DFT results

As measured, MgCu2 (Fd-3m) has a bulk modulus of 88 GPa. RPA predicts that MgCu₂ (Fd3̄m) (geometry optimized with r2SCAN) has a bulk elastic modulus of 95 GPa.

Experimentally, NaNO2 (Imm2) has a bulk modulus of 21.9 GPa (single crystal, diamond-anvil single-crystal XRD). PBEsol, Reuss's bound at 300 K, on the crystal relaxed again in that gives ferroelectric sodium nitrite a bulk elastic modulus of 19 GPa.

revPBE gives BaV₆O₁₁ (P6₃/mmc) a bulk elastic modulus of 173 GPa.

In experiments on Y2Ti2O7 (Fd-3m), the bulk modulus is 170.7 GPa (single crystal, resonant ultrasound spectroscopy). DFT (LDA) predicts that pyrochlore yttrium dititanate (Fd3̄m) has a bulk elastic modulus of 214 GPa.